Within DFT-PBE, tetragonal ordered Zr0.5Ti0.5N (P4/mmm) (-2.4% biaxial strain parallel to (001)) is found to have a density of states within about 0.2 eV of the Fermi energy of 0.412 states/eV per atom, a ⟨vF⟩ of 7.302 10⁵ m/s, a strain energy of 27.04 meV atom⁻¹ and a ⟨σ∥⟩ (tension positive) of -17.35 GPa. Experimentally, unstrained InSb (F-43m) has a volume of 34.12 Å³/atom (diffraction). Within PET-OMat-S (machine-learned potential), InSb (indium(III) antimonide) (+3% biaxial strain parallel to (001)) is found to have a cell volume per atom of 37.4 A^3/atom. tetragonal Cu2CdTiTe4 (I-42m) (+1% [110] uniaxial strain) was studied in DFT-PBE, where its strain energy equals 0.349 meV atom⁻¹ and its uniaxial tensile stress (negative in compression) equals 0.397 GPa. Within r²SCAN+rVV10, hexagonal SbTaAs2F2 (P-6m2) is found to have a density of states within about 0.2 eV of the Fermi energy of 0.251 states/eV per atom. tetragonal NaC (sodium carbide) (I4_1/acd) (+1.5% biaxial strain parallel to (001)) was studied in HSE06@PBE, where its computed Eg^dir equals 4.785 eV. Within DFT-PBE, tetragonal RuCoNi2Si8 (P4mm) is found to have a density of states within about 0.4 eV of the Fermi energy of 0.299 states/eV per atom. CdSnO2 (P4mm) (at 3 GPa) was studied in HSE06@PBE, where its computed Eg^dir equals 1.411 eV. trigonal Ge6Si5C (P3m1) was studied in DFT-PBE, where its density of states within about 0.4 eV of the Fermi energy equals 0.100 states/eV per atom. Within DFT-PBE, GePbCSn (P3m1) is found to have a density of states within about 0.2 eV of the Fermi energy of 0.332 states/eV per atom. Within DFT-PBEsol, zincblende zinc(II) oxide (-3% [111] uniaxial strain) is found to have a strain energy of 5.612 meV atom⁻¹ and a uniaxial tensile stress (negative in compression) of -4.772 GPa. Within HSE06@PBE, triclinic Al5InWO12 (P1) (biaxially strained by +1% in the (001) plane, cell otherwise fixed) is found to have a computed band gap Eg of 4.70 eV. Within PBE+D3(BJ), trigonal ordered GaTe0.25Se0.75 (P3m1) (+1% [0001] uniaxial strain, lateral dimensions fixed) is found to have a CBM effective mass of 0.09 m₀.